Formula & Space group & Case & Theory & Remark & Result & experiment \\
\hline
GdAlO3 perovskite & Pnma & - & rev-vdW-DF2 & - & calculated energy gap 3.31 eV & optical gap = 7.08 eV (host exciton energy) \\
C15 ZrZn2 & Fd-3m & - & r²SCAN+D3 & - & magnetic moment 0.36 μ_B/atom & saturation moment per atom = 0.04 μB (magnetization measurement) \\
KAg2SbS4 & I-42m & - & AM05 & - & unit-cell parameter a 6.667 Å; lattice constant c 9.144 Å & a = 6.886, c = 8.438 Å (diffraction) \\
MgGa2S4 & C2/c & - & PBE0 & of the electrons alone, at long wavelengths & refractive index (RI) 2.22; double refraction 0.0836 & - \\
1T-TiS2 & P-3m1 & - & vdW-DF-cx & - & average volume per atom 18.3 Å3/atom & volume = 18.96 Å³/atom (diffraction) \\
CrOCl & Pmmn & - & HSEsol & - & calculated lowest direct bandgap 3.49 eV & band gap = 2.8 eV (bulk) \\
hcp Ho & - & - & r²SCAN+rVV10 & 4f moments left out & Ho spin moment 0.34 μ_B & ordered moment = 9.7 μB (for Ho, approximate, conical spin arrangement about c axis, neutron diffraction) \\
Cs2Hg6S7 & P42nm & on the r2SCAN+rVV10 structure & r²SCANh & - & calculated energy gap 1.52 eV & band gap = 1.65 eV \\
B19 TiPd & - & - & r2SCAN & - & average volume per atom 15.6 Å3/atom & TiPd (Pm-3m): volume = 16.08 Å³/atom (diffraction) \\
BaTm2ZnO5 & Pnma & - & r²SCANh & of the electrons alone, at long wavelengths & refractive index (RI) 1.99; double refraction 0.0130 & - \\
Ru2Ge3 & P-4c2 & - & PBE0 & - & ΔHf -0.52 eV/atom & - \\
monazite-type EuPO4 & - & - & LAK & - & ΔHf -2.97 eV/atom & formation enthalpy = -1870 kJ/mol, or -3.231 eV/atom (powder, 298 K, oxide melt solution calorimetry) \\
α-NbO2 & I41/a & - & RPBE & - & sound velocity, longitudinal 7.18 km/s; vT 3.69 km/s; characteristic Debye temperature Θ 533 K & longitudinal speed of sound = 7.877 km/s (tetragonal, 298 K, Hill average from single-crystal constants, ultrasonic pulse), transverse speed of sound = 4.041 km/s (tetragonal, 296 K, Hill average from single-crystal constants, ultrasonic pulse), Debye temperature = 594.8 K (tetragonal, 296 K, from elastic constants, Hill average of measured single-crystal constants) \\
VMoO5 & P4/n & - & PBE+D3 & D3 may have made this false; in its own antiferromagnetic order & magnetic moment 0.00 μ_B/atom & - \\
pyrite-type PtSb2 & Pa-3 & - & HSE06+D3 & - & calculated energy gap 0.17 eV & band gap = 0.11 eV (pyrite) \\
cubic Na2S & - & - & PBEsol & - & isotropic shear modulus 18.4 GPa; Young's modulus (isotropic average) 45.7 GPa; aggregate Poisson's ratio 0.241; elastic modulus C11 55.4 GPa; elastic modulus C12 16.4 GPa; elastic modulus C13 16.4 GPa & C11 = 81.4 GPa (antifluorite), C12 = 33.4 GPa (antifluorite) \\
orthorhombic Bi2S3 & - & - & r²SCAN, corrected for spin-orbit coupling & - & ΔHf -0.30 eV/atom & formation enthalpy = -143.1 kJ/mol (orthorhombic, 298 K) \\
ordered Ba0.5Sr0.5TiO3 & Fm-3m & - & LAK & - & average volume per atom 12.6 Å3/atom & - \\
InN & - & - & r²SCAN+D4 & - & unit-cell parameter a 3.538 Å; lattice constant c 5.705 Å & a = 3.544, c = 5.718 Å (wurtzite) \\
CsGdZnTe3 & Cmcm & - & revPBE & - & Gd spin moment 6.90 μ_B & - \\
α-CdSO4 & Pmn21 & - & HSE06+D3 & - & average volume per atom 12.1 Å3/atom & volume = 12.12 Å³/atom (diffraction) \\
Th3N4 & R-3m & - & RPBE & - & unit-cell parameter a 3.893 Å; lattice constant c 27.773 Å & a = 3.875, c = 27.39 Å \\
C14 ScFe2 & - & - & PBE & - & average volume per atom 14.0 Å3/atom & ScFe2 (Fd-3m): volume = 14.53 Å³/atom (diffraction) \\
SnGeS3 & P21/c & - & r²SCANh & - & calculated lowest direct bandgap 2.55 eV & band gap = 2.23 eV \\